Computed values

Al₂PAs (space group Cm) was studied in PBEsol, where its V/N equals 21.7 Å³/atom.
Within PBEsol, MgZnO₂ (space group R3m) is found to have a V/N of 11.8 Å³/atom.
NaLiBa₂Pd₂H₆ (space group P3̄m1) was studied in PET-OMat-S (machine-learned potential), where its V/N equals 15.7 Å³/atom.
Zn₂SSe (space group I4̄2m) was studied in MACE-MPA-0+D3(BJ) (machine-learned potential), where its V/N equals 21.1 Å³/atom.
Within PBE+D3(BJ), NbV2ReS8 (space group P3m1) is found to have a V/N of 17.1 Å³/atom.
Within MEAM (force field), Pd (space group Fd3̄m) is found to have a V/N of 16.1 Å³/atom. As measured, Pd (Fm-3m) has a volume of 14.71 Å³/atom (diffraction).
Within PET-MAD-S 1.6+D3(BJ) (machine-learned potential), W₃MoSe₁₂ (space group P4) (at 2 GPa) (remark: doubtful: it relaxed to a cell whose proportions differ from the given one's by over 8%) is found to have a V/N of 24.6 Å³/atom.
Within CHGNet 0.3.0 (machine-learned potential), Co₂GeSi (space group P2₁) (+1.5% uniaxial strain along [100]) is found to have a V/N of 11.7 Å³/atom.
Within r2SCAN+rVV10, Ga₂InB₃N₆ (space group R3) (at 3 GPa) is found to have a V/N of 10.9 Å³/atom.
Within PBE+D3(BJ), Pt₂SSe₃ (space group P1) is found to have a V/N of 19.2 Å³/atom.
Within PBEsol, In2Al3Sb5 (space group R3m) is found to have a V/N of 31.4 Å³/atom.
MgSnZn₂O₄ (space group P4̄2m) (-1.6% uniaxial strain along [001]) was studied in MACE-MPA-0+D3(BJ) (machine-learned potential), where its V/N equals 13.6 Å³/atom.
Mg2SSe (space group P-4m2) (-0.8% uniaxial strain along [001]) was studied in r2SCAN+D3(BJ), where its V/N equals 24.0 Å³/atom.
Within vdW-DF-C09, RuOS (space group Cmmm) is found to have a V/N of 13.5 Å³/atom.
PbVNAs (space group P3m1) was studied in rev-vdW-DF2, where its V/N equals 18.8 Å³/atom.
Ga2AlP3 (space group Imm2) was studied in GFN1-xTB (tight binding), where its V/N equals 22.1 Å³/atom.